## Tl2TeCl6 (space group Fm-3m), +2% uniaxial strain along [001]
PET-MAD-S 1.6 (machine-learned potential) results
cell volume per atom: 29.1 A^3/atom
lab value: unstrained Tl2TeCl6 (Fm-3m): volume = 28.68 Å³/atom (diffraction)

## Al3CuNiRh (space group Amm2, no. 38)
DFT (LDA) results
electronic density of states near the Fermi level (within about 0.2 eV): 0.323 states/eV per atom

## AlBN2 (space group Cm, no. 8), -1.6% isotropic strain within the (100) plane
DFT-PBEsol results
cell parameter a: 5.667 Å
b-axis length: 2.670 Å
lattice parameter c: 4.753 Å
ρ_calc: 3.097 g/cm³
average nearest-neighbour interatomic distance: 1.577 Å
shortest B–neighbor distance in the first coordination shell: 1.491 Å

## germanium (Ge) (space group Ia-3, no. 206)
DFT-r2SCAN results
electronic density of states near the Fermi level (within about 0.2 eV): 0.134 states/eV per atom

## NbHfCN (space group R3m, no. 160)
DFT-PBEsol results
cell volume per atom: 11.3 A^3/atom

## purple plague (AuAl2) (space group Fm-3m, no. 225), uniaxial [001] strain of +1.6%, laterally clamped
DFT-PBE results
electronic density of states near the Fermi level (within about 0.2 eV): 0.310 states/eV per atom
⟨vF⟩: 10.81 10⁵ m/s
ΔE vs. the undeformed cell: 1.858 meV atom⁻¹
axial stress under uniaxial loading (tensile positive): 2.025 GPa

## TaSnSSe3, sheet
revPBE results
electronic density of states near the Fermi level (within about 0.2 eV): 0.397 states/eV per atom

## InGaSSe (space group P-6m2), at 6 GPa
r2SCAN0 results
computed minimum direct band gap: 2.786 eV

## cubic silicon nitride
DFT-PBEsol results
remark: without LO-TO splitting
top zone-centre optical mode: 955 cm^-1
lab value: Si3N4 (P63/m): highest zone-centre phonon = 1047 cm⁻¹ (Raman)

## AlB3Sb2P2 (space group Pmm2)
r2SCAN+rVV10 results
electronic density of states near the Fermi level (within about 0.2 eV): 0.176 states/eV per atom

## ZnHgSTe (space group R3m, no. 160)
DFT-PBE results
cell volume per atom: 28.2 A^3/atom

## Cu2VTi (space group Pmm2, no. 25)
DFT-r2SCAN results
remark: doubtful: it includes the strain energy of another functional's geometry
E_form: 0.18 eV per atom

## low cristobalite (silica), under uniaxial strain of -1% in the [110] direction
Vashishta (force field) results
ΔE vs. the undeformed cell: 0.227 meV atom⁻¹
axial stress under uniaxial loading (tensile positive): -0.532 GPa

## copper(I) selenide (Cu2Se) (space group R-3m, no. 166)
DFT-PBEsol results
remark: doubtful
ε∞ (isotropic average): 14.41
lab value: Cu2Se (α, Fm-3m): electronic permittivity = 11.6

## MoZr2CN2 (space group P3m1, no. 156)
PET-MAD-S 1.6 (machine-learned potential) results
K0: 245 GPa

## Ru24ScGd4 (space group I-43m, no. 217)
PBE+U results
cell volume per atom: 15.8 A^3/atom